Crystal  Symmetry  Case  measured  Functional  Remark  Result
Al8As7Sb  Pm  +1% biaxial strain in the (001) plane  -  GGA-PBEsol  -  lowest optical phonon at the zone centre (negative if imaginary) 53.62 cm⁻¹
ZrCa$_{4}$O$_{6}$  R$\bar{3}$c  -  -  GGA-PBE  doubtful: it includes the strain energy of another functional's geometry  formation energy -2.98 eV/atom
Ta5NbRu6  C2/m  at 2 GPa  -  WC  -  density of states within about 0.4 eV of the Fermi level 0.841 states/eV per atom
tetragonal TiSrO$_{3}$  I4/mcm  -  band gap 3.26 eV (perovskite, single crystal, 3 K, optical absorption)  B3LYP  -  calculated smallest direct gap 3.581 eV
ordered Hf$_{0.75}$Zr$_{0.25}$S$_{2}$  P$\bar{3}$m1  -  -  rVV10  -  mean electron effective mass 0.71 m_e
HfW$_{2}$S$_{3}$Se$_{3}$  -  free-standing 2D crystal  -  GGA-PBE  doubtful  ionization energy 5.67 eV
Fe$_{2}$InAgTe$_{4}$  I$\bar{4}$2m  -  -  GGA-PBEsol  -  density of states within about 0.2 eV of the Fermi level 0.890 states/eV per atom; largest spin moment on one atom 2.802 μB
MgZnO2  R-3m  -  -  PBE+U+D3(BJ)-ATM  -  static dielectric constant 16.5
ReVS4  -  2D form, εxx = +4.5%, other strain components zero, x ∥ shortest lattice vector  -  optB88-vdW  -  electron affinity 4.92 eV
WNiO$_{4}$  P2/c  ferromagnetic (100) sheets with alternating magnetization  WNiO4 (P2/c): volume 10.65 Å³/atom (diffraction)  r²SCAN  -  volume 10.6 Å³/atom
SrPbRu2O6  I-42m  +2% biaxial strain in the (110) plane, other dimensions held  -  WC  -  net magnetic moment 0.32 μB/atom
PdNi3Si4  Pm  +0.75% biaxial strain in the (100) plane  -  GFN1-xTB (tight binding)  doubtful: it relaxed to a cell whose proportions differ from the given one's by over 8%  energy relative to the unstrained cell 0.791 meV/atom; mean in-plane stress, positive in tension 0.715 GPa
LiCs$_{2}$SbI$_{6}$  Fm$\bar{3}$m  under 3 GPa pressure  -  HSE  -  calculated band gap 2.07 eV
GeS$_{2}$  P3$_{2}$21  -  -  HSE  -  calculated smallest direct gap 2.845 eV
rocksalt PbSe  Fm$\bar{3}$m  initial space group R3m  volume 28.45 Å³/atom (120 K, diffraction)  r²SCAN+rVV10  -  volume 28.9 Å³/atom
Cs2GeSe3  C2/m  -  -  LDA  -  formation energy -0.90 eV/atom
Al$_{2}$GaAuSb$_{4}$  Cm  -  -  GGA-PBE  -  volume 30.2 Å³/atom
Se  P3$_{1}$21  under 1.5 GPa pressure  Se (P3121) at ambient pressure: volume 26.10 Å³/atom (diffraction)  SevenNet-l3i5+D3(BJ) (machine-learned potential)  -  volume 24.2 Å³/atom
CdS  P6$_{3}$mc  -  CdS (phase not stated): band gap 2.4 eV (bulk crystal)  HSE06@PBE  -  calculated band gap 1.94 eV
MgPbS$_{2}$  P$\bar{6}$m2  -  -  r²SCAN+rVV10  -  density 4.142 g/cm³; mean distance to the nearest neighbour 2.527 Å; lattice constant a 4.054 Å; lattice constant c 16.65 Å; mean distance from the Mg site to its 3 nearest neighbours 2.351 Å
PtPdSi2  Pmn21  -3% biaxial strain in the (001) plane  -  GGA-PBE  -  density of states within about 0.2 eV of the Fermi level 0.310 states/eV per atom; energy relative to the unstrained cell 20.09 meV/atom; mean in-plane stress, positive in tension -7.228 GPa
ordered PbHf$_{0.5}$Zr$_{0.5}$O$_{3}$  P4/mmm  -  -  GGA-PBEsol  doubtful  mean electron effective mass 0.26 m_e
LiSb  P4/mmm  -  -  LDA  -  volume 20.4 Å³/atom
TiN  -  -  volume 9.51 Å³/atom (diffraction)  GGA-PBE  -  volume 9.6 Å³/atom
MoTaS$_{2}$Se$_{2}$  P3m1  -  -  GGA-PBE  -  density of states within about 0.2 eV of the Fermi level 0.431 states/eV per atom
Nb$_{5}$Hf  P2/m  -  -  PET-OMat-S (machine-learned potential)  -  volume 18.9 Å³/atom
PbCsBr$_{2}$I  P4/mmm  -0.8% isotropic strain within the (100) plane  -  PBE+D3  without LO-TO splitting  highest zone-center phonon frequency 94 cm-1
TaP  P$\bar{6}$m2  cell parameters taken from MoP  -  PET-MAD-S 1.6 (machine-learned potential)  -  elastic constant C44 246.6 GPa
Bi$_{2}$MnCr  P$\bar{3}$m1  -  -  PET-OMat-S (machine-learned potential)  without LO-TO splitting  highest zone-center phonon frequency 211 cm-1
TiMoCu  F-43m  on the lattice of TiMoAl  -  r²SCAN  -  density of states within about 0.2 eV of the Fermi level 0.353 states/eV per atom; mean Fermi velocity 2.366 10⁵ m/s; spin polarisation near the Fermi level -46.29 %; largest spin moment on one atom 1.529 μB
Al3Sb2Bi  I-4m2  -  -  optB88-vdW  -  elastic constant C13 33.59 GPa; elastic constant C33 69.42 GPa; elastic constant C44 34.07 GPa
fcc Pb  -  -  volume 30.32 Å³/atom (diffraction)  MACE-MPA-0 (machine-learned potential)  -  volume 31.3 Å³/atom